Relaxed structures from a DFT study of N on O's site in HfSiO4 (I41/amd)

They can include metastable forms and reference structures, such as a clean host or a free molecule. Learned potentials proposed many of the starting structures, and made any amorphous part.

A periodic cell (Hf16NO63Si16, charge +3, atomic moments summing to 1.5 μB), relaxed in r2SCAN with forces of up to 1.06 eV/Å left:
96
Lattice="6.5812 -6.5812 5.9708 6.5812 6.5812 5.9708 -6.5812 -6.5812 5.9708" pbc="T T T"
O 1.184 -1.624 2.646
O -1.255 -1.729 2.681
Si -0.025 -1.627 3.739
Hf 3.376 1.55 3.885
O 3.256 -2.874 4.117
O 3.248 -0.457 4.187
O 0.011 -2.832 4.837
O -0.017 -0.378 4.791
Hf 0.014 -4.908 5.227
Si 3.24 -1.696 5.23
O 2.074 -4.906 5.634
O -4.56 -5.108 5.662
O -2.094 -4.888 5.693
O 4.504 -4.929 5.652
O 2.123 1.618 5.709
O 4.541 1.602 5.69
O 2.056 -1.682 6.337
O 4.47 -1.69 6.287
Hf 6.485 -1.543 6.575
Si -3.333 -5.044 6.697
Si 3.28 -4.956 6.723
Hf 0.014 -1.644 6.724
Si 3.335 1.62 6.789
Hf 6.545 4.876 6.757
O 6.793 -3.61 7.049
O -0.02 -6.136 7.118
O -0.01 -3.699 7.144
O 6.571 2.839 7.132
O 6.624 0.421 7.157
N 6.238 -6.116 7.391
O -3.692 -3.71 7.719
O 3.157 -6.181 7.79
O 3.334 -3.768 7.846
O 3.324 0.399 7.84
O 3.309 2.838 7.846
O -3.268 -6.125 7.881
Hf 3.263 -8.257 8.218
Hf -3.317 -8.246 8.196
Si -0.04 -4.926 8.197
Si 7.855 -3.645 8.231
Hf 3.272 -1.662 8.237
Si 6.586 1.643 8.236
O 5.648 -5.581 8.317
O -1.249 -8.197 8.601
O 1.189 -8.207 8.597
O -1.184 -1.604 8.641
O 5.39 -1.615 8.563
O 7.811 -2.029 8.742
O 1.222 -1.618 8.661
O -1.249 -4.883 9.28
O 1.16 -4.928 9.309
O 5.377 1.641 9.325
O 7.818 1.651 9.286
O 7.849 -4.722 9.403
Si -0.03 -8.198 9.659
Hf 3.136 -4.974 9.659
Hf 3.288 1.631 9.725
Hf 9.873 1.669 9.7
Si 6.468 -1.679 9.751
Si 0.022 -1.605 9.753
O 3.285 -7.021 10.111
O 3.286 -2.888 10.118
O 9.959 -2.886 10.075
O 3.312 -0.45 10.121
O 9.835 -0.444 10.093
O 3.201 -9.464 10.176
O -0.036 -9.406 10.743
O -0.047 -6.971 10.743
O 6.394 -2.924 10.773
O -0.007 -2.849 10.798
O 6.62 -0.444 10.757
O -0.019 -0.409 10.866
Hf -0.029 -11.477 11.18
Si 3.252 -8.221 11.219
Hf 0.021 -4.895 11.219
Si 3.27 -1.663 11.201
Si 9.859 -1.682 11.181
Hf 6.67 -4.945 11.304
O 4.54 -4.961 11.452
O 2.092 -4.94 11.592
O 8.615 -1.735 12.225
O 4.489 -8.251 12.301
O 2.053 -8.121 12.332
O 11.052 -1.654 12.288
O 2.052 -1.636 12.286
O 4.486 -1.617 12.278
Si 3.362 -4.91 12.614
Hf 6.556 -1.633 12.701
O 6.587 -6.144 13.12
O 6.585 -3.727 13.113
O 3.363 -6.11 13.736
O 3.352 -3.71 13.709
Hf 3.429 -8.076 14.181
Si 6.587 -4.93 14.21
O 5.366 -4.936 15.279
O 7.796 -4.934 15.286

A periodic cell (Hf16NO63Si16, charge +5), relaxed in r2SCAN with forces of up to 0.79 eV/Å left:
96
Lattice="6.5812 -6.5812 5.9708 6.5812 6.5812 5.9708 -6.5812 -6.5812 5.9708" pbc="T T T"
O 1.158 -1.563 2.584
O -1.246 -1.574 2.656
Si 0.012 -1.599 3.742
Hf 3.38 1.545 3.864
O 3.237 -2.885 4.118
O 3.243 -0.466 4.174
O 0.009 -2.825 4.793
O -0.008 -0.35 4.774
Hf 0.017 -4.911 5.218
Si 3.238 -1.7 5.226
O -4.549 -5.117 5.644
O 2.106 -4.944 5.647
O -2.082 -4.88 5.674
O 4.595 -4.878 5.663
O 2.133 1.625 5.695
O 4.549 1.587 5.673
O 2.054 -1.686 6.337
O 4.472 -1.719 6.279
Hf 6.488 -1.573 6.58
Si -3.317 -5.044 6.682
Si 3.334 -4.868 6.668
Hf 0.011 -1.636 6.734
Hf 6.581 4.744 6.709
Si 3.347 1.596 6.768
O -0.013 -6.127 7.093
O 6.758 -3.753 7.051
O 0.007 -3.688 7.131
O 6.564 2.799 7.137
O 6.631 0.386 7.152
O 3.522 -6.202 7.711
O -3.687 -3.718 7.703
O 3.332 0.389 7.83
O 3.346 2.812 7.837
O -3.257 -6.126 7.866
O 3.309 -3.791 7.874
N 5.259 -6.089 7.968
Hf 3.218 -8.359 8.206
Hf -3.293 -8.238 8.198
Si -0.036 -4.92 8.178
Si 7.86 -3.68 8.204
Hf 3.267 -1.646 8.231
Si 6.6 1.591 8.24
O -1.237 -8.197 8.593
O 1.201 -8.158 8.584
O 5.382 -1.643 8.552
O 7.788 -2.058 8.686
O -1.177 -1.585 8.653
O 1.226 -1.58 8.68
O 5.378 -5.388 8.876
O 1.179 -4.98 9.276
O -1.237 -4.88 9.271
O 5.39 1.622 9.32
O 7.828 1.637 9.29
O 7.835 -4.764 9.372
Si -0.022 -8.171 9.648
Si 6.471 -1.689 9.732
Hf 3.323 1.613 9.717
Hf 9.882 1.658 9.667
Hf 3.103 -4.899 9.783
Si 0.025 -1.579 9.772
O 3.232 -9.446 10.14
O 3.276 -6.994 10.085
O 3.292 -2.869 10.128
O 9.938 -2.889 10.06
O 3.33 -0.442 10.118
O 9.867 -0.445 10.101
O 0.005 -9.388 10.724
O 6.638 -0.451 10.738
O -0.054 -6.973 10.75
O 0.024 -2.865 10.784
O 6.411 -2.923 10.766
O -0.026 -0.406 10.942
Hf 0.034 -11.417 11.065
Si 3.257 -8.202 11.2
Hf 0 -4.936 11.197
Si 9.886 -1.691 11.176
Si 3.284 -1.643 11.205
Hf 6.689 -4.924 11.314
O 4.528 -4.943 11.495
O 2.075 -4.912 11.623
O 4.494 -8.231 12.289
O 2.049 -8.147 12.306
O 8.656 -1.71 12.251
O 11.091 -1.717 12.28
O 2.06 -1.646 12.279
O 4.496 -1.61 12.28
Si 3.355 -4.907 12.648
Hf 6.556 -1.618 12.68
O 6.6 -6.136 13.102
O 6.616 -3.706 13.102
O 3.342 -6.117 13.748
O 3.345 -3.707 13.734
Hf 3.434 -8.091 14.176
Si 6.603 -4.921 14.176
O 5.386 -4.929 15.25
O 7.818 -4.917 15.253

A periodic cell (Hf42NO167Si42, charge +5), relaxed in r2SCAN with forces of up to 0.12 eV/Å left:
252
Lattice="-13.1625 0 5.9708 -6.5812 -13.1625 0 3.2906 3.2906 14.927" pbc="T T T"
O -4.535 -8.156 0.37
Si -3.29 -4.905 0.723
O -6.307 -10.274 1.045
N -7.479 -12.249 1.469
O -3.285 -6.123 1.818
O -3.284 -3.71 1.821
O -10.162 -12.749 1.895
Si -5.255 -10.234 2.25
Si -6.572 -4.918 2.233
Hf -3.333 -1.682 2.249
O -7.865 -12.011 2.56
O -7.775 -8.243 2.566
O -1.204 -1.614 2.621
O -5.356 -8.631 2.74
O -5.376 -1.665 2.656
O -7.788 -4.939 3.308
O -5.351 -4.924 3.304
O -12.026 -11.489 3.365
O -5.331 -11.348 3.383
Hf -9.867 -4.926 3.724
Si -6.594 -1.641 3.735
Hf -10.065 -11.522 3.769
Si -6.699 -8.286 3.76
Hf -3.289 -4.906 3.75
O -9.849 -9.455 4.131
O -9.86 -7.023 4.109
O -3.309 -7.039 4.102
O -9.868 -2.857 4.146
O -3.28 -2.846 4.135
O -3.267 -0.418 4.142
O -6.536 -7.044 4.748
O -13.172 -9.46 4.812
O -6.739 -9.529 4.787
O -13.174 -7.037 4.803
O -6.591 -2.858 4.81
O -6.586 -0.419 4.811
O 0.006 -0.351 4.765
Si -9.857 -8.227 5.203
Hf -13.156 -4.981 5.19
Hf -6.584 -4.92 5.203
Si -9.865 -1.641 5.222
Si -3.271 -1.637 5.228
Hf -13.179 -11.524 5.263
Hf -6.468 -11.535 5.362
O -8.613 -11.535 5.493
O -17.68 -11.689 5.62
O -11.068 -11.517 5.639
O -11.093 -4.95 5.625
O -8.656 -4.95 5.617
O -4.504 -4.937 5.614
O -2.078 -4.936 5.614
O -15.239 -11.463 5.675
O -4.526 -8.302 6.237
O -15.258 -8.263 6.319
O -11.074 -8.239 6.277
O -8.637 -8.202 6.271
O -11.089 -1.63 6.306
O -8.659 -1.632 6.316
O -4.495 -1.635 6.293
O -2.048 -1.646 6.292
Si -16.458 -11.636 6.681
Si -9.786 -11.523 6.668
Hf -13.119 -8.246 6.684
Hf -6.583 -8.216 6.715
Si -9.872 -4.952 6.699
Si -3.291 -4.938 6.701
Hf -13.151 -1.829 6.736
Hf -6.567 -1.654 6.716
O -13.145 -10.306 7.13
O -6.532 -10.32 7.147
O -13.17 -6.192 7.115
O -6.58 -6.158 7.089
O -13.159 -3.778 7.125
O -6.589 -3.725 7.103
O -6.579 0.432 7.127
O 0.046 0.429 7.147
O -16.823 -10.305 7.692
O -9.786 -10.304 7.739
O -9.871 -6.165 7.78
O -3.299 -6.163 7.769
O -9.885 -3.73 7.776
O -3.288 -3.719 7.778
O -3.213 0.432 7.75
O -9.84 0.443 7.857
Si -13.126 -11.521 8.212
Hf -9.863 -8.232 8.18
Hf -3.29 -8.224 8.189
Hf -16.297 -8.082 8.196
Si -13.165 -5.001 8.214
Si -6.59 -4.941 8.179
Hf -9.845 -1.696 8.207
Hf -3.278 -1.641 8.199
Si 0.046 1.635 8.25
O -14.339 -8.237 8.605
O -11.928 -8.248 8.598
O -7.793 -8.235 8.576
O -5.363 -8.224 8.575
O -11.964 -1.57 8.573
O -7.794 -1.642 8.621
O -5.359 -1.632 8.607
O -1.2 -1.647 8.617
O -14.371 -11.487 9.267
O -11.914 -11.526 9.282
O -14.388 -4.958 9.277
O -11.948 -4.957 9.279
O -7.806 -4.939 9.261
O -5.376 -4.935 9.255
O -1.18 1.636 9.3
O 1.257 1.636 9.325
Si -6.58 -8.229 9.643
Si -13.118 -8.24 9.7
Hf -9.875 -4.963 9.688
Hf -3.303 -4.912 9.66
Si -13.156 -1.601 9.695
Si -6.569 -1.632 9.695
Si 0.01 -1.647 9.706
Hf -3.249 1.643 9.676
Hf -16.321 -11.629 9.854
O -16.378 -9.48 10.051
O -9.881 -9.453 10.082
O -9.891 -7.025 10.092
O -3.355 -6.988 10.113
O -9.888 -2.885 10.097
O -3.29 -2.845 10.098
O -9.87 -0.471 10.145
O -3.275 -0.412 10.092
O -6.583 -9.438 10.738
O -6.598 -7.015 10.726
O -13.149 -9.456 10.772
O -13.157 -7.016 10.763
O -6.577 -2.85 10.771
O -13.145 -2.826 10.759
O -6.582 -0.414 10.775
O 0.02 -0.431 10.792
Hf -6.594 -4.907 11.146
Si -16.45 -8.272 11.158
Si -9.926 -8.242 11.161
Si -3.363 -8.201 11.177
Hf -13.155 -4.933 11.183
Si -9.872 -1.704 11.214
Si -3.286 -1.626 11.176
Hf -6.499 1.642 11.22
Hf 0.033 1.626 11.21
O -15.182 -11.555 11.643
O -8.655 -4.956 11.593
O -11.09 -4.945 11.594
O -4.531 -4.9 11.558
O -2.084 -4.906 11.58
O -4.465 1.663 11.604
O -2.033 1.673 11.609
O -17.589 -11.538 11.661
O 2.094 1.709 11.669
O -15.249 -8.239 12.249
O -8.705 -8.235 12.243
O -11.113 -8.24 12.269
O -11.091 -1.659 12.282
O -8.652 -1.679 12.279
O -4.502 -1.616 12.26
O -2.073 -1.623 12.265
O -4.53 -8.211 12.359
Hf -6.699 -8.224 12.513
Si -3.318 -4.879 12.614
Hf -13.182 -8.226 12.672
Si -9.874 -4.947 12.673
Hf -13.152 -1.677 12.708
Hf -6.578 -1.648 12.685
Hf 0.005 -1.642 12.684
Si -3.25 1.677 12.681
Si -9.797 1.629 12.758
O -13.153 -10.301 13.105
O -6.537 -10.241 13.119
O -13.171 -6.158 13.08
O -6.55 -6.201 13.075
O -13.163 -3.729 13.082
O -6.598 -3.742 13.077
O -6.551 0.429 13.109
O 0.03 0.457 13.108
O -3.325 -6.105 13.703
O -3.334 -3.686 13.729
O -16.404 -10.302 13.799
O -9.839 -10.274 13.767
O -9.869 -6.168 13.752
O -9.874 -3.736 13.762
O -9.828 0.412 13.811
O -3.274 0.462 13.761
Hf -3.151 -8.137 14.025
Si -6.623 -4.968 14.137
Hf -3.289 -1.576 14.144
Hf -9.916 -8.22 14.167
Si -13.171 -4.946 14.165
Hf -9.86 -1.659 14.194
Si -6.568 1.646 14.191
Si 0.016 1.68 14.181
O -7.619 -8.193 14.495
O -14.392 -8.217 14.585
O -11.949 -8.219 14.592
O -11.935 -1.653 14.599
O -5.347 -1.656 14.589
O -7.785 -1.646 14.588
O -1.219 -1.634 14.583
O -7.812 -4.962 15.248
O -5.395 -4.99 15.217
O -14.386 -4.94 15.245
O -11.957 -4.944 15.248
O -5.056 -8.492 15.294
O -7.779 1.646 15.285
O -1.205 1.647 15.257
O -5.349 1.659 15.265
O 1.226 1.705 15.287
Hf -3.381 -4.815 15.523
Si -13.178 -8.218 15.661
Hf -9.896 -4.928 15.654
Si -6.569 -1.638 15.663
Hf -9.841 1.645 15.728
Hf -3.289 1.651 15.672
Si -6.716 -8.246 15.791
O -16.503 -9.426 16.1
O -9.849 -9.428 16.079
O -9.846 -7.017 16.07
O -9.867 -2.866 16.084
O -3.25 -2.876 16.106
O -9.861 -0.42 16.119
O -3.292 -0.429 16.066
O -13.173 -9.43 16.75
O -6.567 -2.866 16.732
O -13.172 -7.008 16.751
O -6.638 -7.014 16.807
O -13.161 -2.86 16.76
O -6.575 -0.431 16.756
Hf -13.176 -4.922 17.149
Si -9.916 -8.219 17.157
Hf -6.633 -4.898 17.153
Si -9.867 -1.652 17.169
Hf -6.57 1.641 17.169
O -11.108 -4.968 17.572
O -8.67 -4.947 17.574
O -8.644 1.715 17.64
O -4.508 1.661 17.573
O -15.267 -8.186 18.212
O -11.12 -8.221 18.241
O -8.651 -1.666 18.249
O -11.079 -1.661 18.255
Hf -13.138 -8.232 18.596
Si -9.893 -4.96 18.646
Si -9.859 1.707 18.725
O -13.24 -6.18 19.11
O -13.164 -3.728 19.076
O -6.548 2.877 19.076
O -9.867 0.444 19.762
O -9.861 2.91 19.878
Si -13.198 -4.936 20.158
O -11.937 -1.637 20.561

A periodic cell (Hf42NO167Si42, charge +5), relaxed in r2SCAN with forces of up to 0.21 eV/Å left:
252
Lattice="-13.1625 0 5.9708 -6.5812 -13.1625 0 3.2906 3.2906 14.927" pbc="T T T"
O -4.545 -8.175 0.377
Si -3.294 -4.945 0.723
O -6.413 -10.337 1.083
O -9.641 -12.762 1.731
O -3.294 -6.153 1.826
O -3.29 -3.749 1.831
N -7.913 -12.636 2.011
Si -5.312 -10.271 2.237
Si -6.578 -4.929 2.236
Hf -3.36 -1.757 2.23
O -7.794 -8.238 2.584
O -5.384 -8.659 2.732
O -5.373 -1.631 2.655
O -1.227 -1.55 2.652
O -7.812 -11.941 2.936
O -11.985 -11.552 3.306
O -7.792 -4.945 3.314
O -5.355 -4.932 3.306
O -5.325 -11.358 3.403
Hf -9.873 -4.925 3.728
Si -6.599 -1.641 3.735
Hf -10.07 -11.456 3.823
Si -6.707 -8.292 3.769
Hf -3.297 -4.934 3.762
O -3.322 -7.054 4.106
O -9.863 -7.015 4.12
O -9.869 -2.862 4.148
O -3.281 -2.839 4.124
O -3.303 -0.395 4.092
O -9.858 -9.435 4.154
O -13.164 -9.481 4.807
O -6.752 -9.533 4.799
O -13.177 -7.056 4.811
O -6.532 -7.051 4.756
O -6.582 -2.862 4.805
O -6.596 -0.422 4.812
O 0.008 -0.338 4.761
Si -9.858 -8.202 5.228
Hf -13.161 -5.002 5.19
Hf -6.589 -4.928 5.206
Si -9.861 -1.648 5.222
Si -3.282 -1.608 5.203
Hf -13.217 -11.537 5.265
Hf -6.468 -11.521 5.381
O -8.637 -11.526 5.53
O -17.749 -11.702 5.635
O -11.1 -4.954 5.635
O -8.661 -4.951 5.625
O -4.508 -4.935 5.611
O -2.083 -4.937 5.611
O -15.28 -11.477 5.68
O -11.09 -11.493 5.653
O -4.527 -8.311 6.247
O -15.267 -8.282 6.325
O -11.078 -8.233 6.293
O -8.636 -8.195 6.294
O -11.088 -1.645 6.302
O -8.658 -1.639 6.318
O -4.498 -1.618 6.278
O -2.054 -1.613 6.266
Si -16.517 -11.653 6.673
Si -9.811 -11.513 6.696
Hf -13.123 -8.259 6.693
Hf -6.579 -8.214 6.747
Si -9.877 -4.955 6.708
Si -3.295 -4.934 6.7
Hf -13.141 -1.854 6.699
Hf -6.569 -1.66 6.716
O -13.169 -10.316 7.13
O -13.173 -6.204 7.12
O -6.58 -6.158 7.095
O -13.172 -3.785 7.141
O -6.59 -3.727 7.105
O -6.595 0.427 7.126
O -6.534 -10.32 7.16
O 0.035 0.429 7.157
O -16.869 -10.321 7.69
O -9.803 -10.297 7.764
O -9.874 -6.166 7.793
O -3.305 -6.16 7.759
O -9.89 -3.731 7.782
O -3.291 -3.711 7.769
O -3.238 0.434 7.764
O -9.857 0.432 7.857
Si -13.14 -11.528 8.215
Hf -9.854 -8.23 8.213
Hf -3.282 -8.228 8.183
Hf -16.311 -8.119 8.202
Si -13.168 -5.017 8.221
Si -6.591 -4.942 8.186
Hf -9.841 -1.698 8.21
Hf -3.287 -1.639 8.198
Si 0.038 1.633 8.264
O -11.928 -8.258 8.607
O -14.345 -8.249 8.613
O -7.78 -8.238 8.609
O -5.358 -8.227 8.602
O -1.209 -1.65 8.614
O -11.984 -1.566 8.556
O -7.797 -1.649 8.624
O -5.365 -1.637 8.603
O -14.383 -11.495 9.27
O -11.925 -11.528 9.284
O -14.395 -4.971 9.279
O -11.953 -4.969 9.286
O -7.808 -4.945 9.267
O -5.376 -4.94 9.259
O -1.19 1.639 9.309
O 1.25 1.634 9.333
Si -13.12 -8.25 9.707
Si -6.568 -8.234 9.693
Hf -9.874 -4.968 9.698
Hf -3.306 -4.915 9.659
Si -13.133 -1.596 9.712
Si -6.571 -1.642 9.698
Si 0 -1.649 9.71
Hf -3.258 1.645 9.694
Hf -16.337 -11.633 9.849
O -16.383 -9.488 10.054
O -9.862 -9.453 10.105
O -9.87 -7.029 10.111
O -3.301 -6.988 10.079
O -9.904 -2.886 10.098
O -3.299 -2.846 10.095
O -9.885 -0.478 10.145
O -3.282 -0.416 10.095
O -13.157 -2.83 10.746
O -13.149 -9.464 10.78
O -6.57 -9.444 10.784
O -13.157 -7.023 10.768
O -6.584 -7.017 10.768
O -6.579 -2.858 10.773
O -6.586 -0.42 10.774
O 0.01 -0.433 10.793
Si -3.309 -8.204 11.138
Si -16.451 -8.283 11.166
Si -9.877 -8.243 11.192
Hf -13.157 -4.95 11.187
Hf -6.602 -4.928 11.161
Si -9.884 -1.707 11.218
Si -3.294 -1.63 11.178
Hf -6.511 1.636 11.222
Hf 0.02 1.635 11.223
O -15.193 -11.569 11.642
O -11.098 -4.945 11.6
O -8.668 -4.945 11.594
O -4.534 -4.91 11.565
O -2.088 -4.898 11.578
O -4.475 1.652 11.609
O -2.046 1.663 11.615
O -17.599 -11.548 11.668
O 2.087 1.7 11.675
O -15.245 -8.245 12.248
O -4.508 -8.207 12.249
O -11.091 -8.241 12.274
O -8.66 -8.238 12.275
O -11.108 -1.662 12.28
O -8.664 -1.681 12.282
O -4.509 -1.618 12.263
O -2.082 -1.632 12.269
Hf -6.614 -8.23 12.63
Si -3.317 -4.874 12.618
Hf -13.165 -8.234 12.682
Si -9.881 -4.946 12.68
Hf -13.164 -1.677 12.722
Hf -6.586 -1.651 12.683
Hf -0.006 -1.655 12.68
Si -3.261 1.668 12.688
Si -9.802 1.618 12.76
O -13.159 -10.31 13.107
O -6.551 -10.279 13.141
O -13.173 -6.157 13.079
O -6.605 -6.175 13.087
O -13.175 -3.728 13.078
O -6.608 -3.728 13.086
O -6.564 0.423 13.11
O 0.002 0.43 13.113
O -3.31 -6.089 13.711
O -3.34 -3.684 13.737
O -16.409 -10.31 13.793
O -9.856 -10.29 13.779
O -9.879 -6.162 13.763
O -9.881 -3.734 13.767
O -9.838 0.404 13.816
O -3.275 0.453 13.77
Hf -3.285 -8.125 14.021
Si -6.638 -4.948 14.147
Hf -9.898 -8.223 14.175
Si -13.178 -4.946 14.165
Hf -9.866 -1.665 14.203
Hf -3.297 -1.588 14.151
Si -6.581 1.639 14.192
Si 0.017 1.644 14.192
O -14.384 -8.222 14.577
O -11.953 -8.225 14.589
O -7.779 -8.227 14.609
O -5.272 -8.154 14.635
O -11.946 -1.658 14.601
O -5.353 -1.653 14.596
O -1.225 -1.652 14.59
O -7.793 -1.648 14.593
O -5.409 -4.966 15.226
O -14.393 -4.938 15.242
O -7.819 -4.964 15.267
O -11.966 -4.939 15.251
O -7.788 1.637 15.289
O -5.363 1.646 15.268
O 1.233 1.585 15.285
O -1.197 1.658 15.287
Hf -3.393 -4.839 15.531
Si -6.548 -8.135 15.617
Si -13.175 -8.223 15.661
Hf -9.909 -4.939 15.659
Si -6.577 -1.638 15.667
Hf -9.849 1.643 15.726
Hf -3.314 1.651 15.666
O -16.457 -9.433 16.069
O -9.89 -9.446 16.091
O -9.895 -7.014 16.09
O -9.874 -2.874 16.09
O -3.26 -2.888 16.111
O -9.867 -0.426 16.126
O -3.288 -0.433 16.076
O -6.577 -2.867 16.739
O -13.172 -9.435 16.752
O -6.567 -7.056 16.821
O -13.175 -7.013 16.753
O -13.171 -2.864 16.762
O -6.585 -0.433 16.762
Si -9.933 -8.229 17.156
Hf -13.184 -4.931 17.152
Hf -6.634 -4.896 17.153
Si -9.873 -1.661 17.174
Hf -6.58 1.642 17.172
O -11.115 -4.967 17.581
O -8.669 -4.966 17.583
O -4.511 1.645 17.574
O -8.65 1.72 17.646
O -15.263 -8.197 18.213
O -11.115 -8.225 18.269
O -11.085 -1.672 18.261
O -8.657 -1.681 18.256
Hf -13.173 -8.238 18.609
Si -9.896 -4.974 18.649
Si -9.866 1.702 18.727
O -13.248 -6.187 19.11
O -13.174 -3.738 19.084
O -6.55 2.869 19.079
O -9.848 0.424 19.753
O -9.898 2.885 19.903
Si -13.209 -4.949 20.163
O -11.939 -1.66 20.569

A periodic cell (Hf16NO63Si16, charge +4, atomic moments summing to 0.8 μB), relaxed in r2SCAN with forces of up to 0.84 eV/Å left:
96
Lattice="6.5812 -6.5812 5.9708 6.5812 6.5812 5.9708 -6.5812 -6.5812 5.9708" pbc="T T T"
O 1.165 -1.579 2.616
O -1.247 -1.734 2.665
Si -0.028 -1.627 3.739
Hf 3.365 1.55 3.881
O 3.255 -2.879 4.121
O 3.239 -0.458 4.18
O 0.028 -2.827 4.833
O -0.04 -0.356 4.765
Hf 0.021 -4.906 5.232
Si 3.235 -1.693 5.23
O 2.1 -4.909 5.641
O -4.566 -5.103 5.664
O 4.565 -4.96 5.701
O -2.094 -4.879 5.69
O 2.119 1.625 5.701
O 4.536 1.598 5.684
O 2.051 -1.672 6.338
O 4.467 -1.693 6.284
Hf 6.476 -1.558 6.58
Si -3.331 -5.039 6.694
Si 3.298 -4.939 6.729
Hf 0.012 -1.644 6.73
Hf 6.562 4.755 6.732
Si 3.332 1.624 6.783
O -0.02 -6.129 7.109
O -0.011 -3.694 7.142
O 6.785 -3.651 7.055
O 6.573 2.791 7.131
O 6.621 0.392 7.162
N 6.183 -6.125 7.408
O -3.688 -3.712 7.731
O 3.248 -6.155 7.823
O 3.322 0.407 7.839
O 3.321 2.845 7.838
O -3.284 -6.124 7.875
O 3.342 -3.758 7.858
Hf 3.256 -8.262 8.225
Hf -3.306 -8.242 8.197
Si -0.059 -4.922 8.19
Si 7.862 -3.63 8.229
Hf 3.269 -1.65 8.237
Si 6.59 1.601 8.246
O 5.643 -5.668 8.314
O -1.248 -8.19 8.596
O 1.192 -8.189 8.595
O -1.183 -1.599 8.649
O 5.386 -1.627 8.567
O 7.805 -2.023 8.734
O 1.22 -1.61 8.667
O -1.266 -4.889 9.274
O 1.138 -4.939 9.305
O 5.383 1.632 9.331
O 7.824 1.639 9.29
O 7.799 -4.737 9.377
Si -0.03 -8.187 9.652
Hf 3.09 -4.952 9.691
Hf 3.306 1.634 9.716
Hf 9.872 1.666 9.692
Si 6.466 -1.676 9.753
Si 0.023 -1.598 9.761
O 3.282 -7.014 10.118
O 3.275 -2.879 10.122
O 9.946 -2.883 10.088
O 3.313 -0.441 10.124
O 9.847 -0.436 10.093
O 3.203 -9.458 10.169
O -0.029 -9.399 10.733
O -0.053 -6.976 10.748
O -0.007 -2.865 10.792
O 6.406 -2.916 10.782
O 6.625 -0.44 10.757
O -0.012 -0.411 10.89
Hf 0.004 -11.443 11.107
Si 3.25 -8.22 11.221
Hf 0.002 -4.927 11.209
Si 3.272 -1.655 11.202
Si 9.87 -1.668 11.185
Hf 6.667 -4.932 11.324
O 4.527 -4.946 11.452
O 2.074 -4.937 11.604
O 8.637 -1.707 12.245
O 4.489 -8.25 12.304
O 2.048 -8.139 12.333
O 2.05 -1.644 12.285
O 4.486 -1.611 12.281
O 11.08 -1.623 12.287
Si 3.354 -4.905 12.618
Hf 6.56 -1.622 12.696
O 6.583 -6.141 13.115
O 6.588 -3.716 13.114
O 3.362 -6.107 13.736
O 3.343 -3.708 13.716
Hf 3.432 -8.073 14.182
Si 6.588 -4.925 14.198
O 5.37 -4.927 15.272
O 7.802 -4.925 15.272
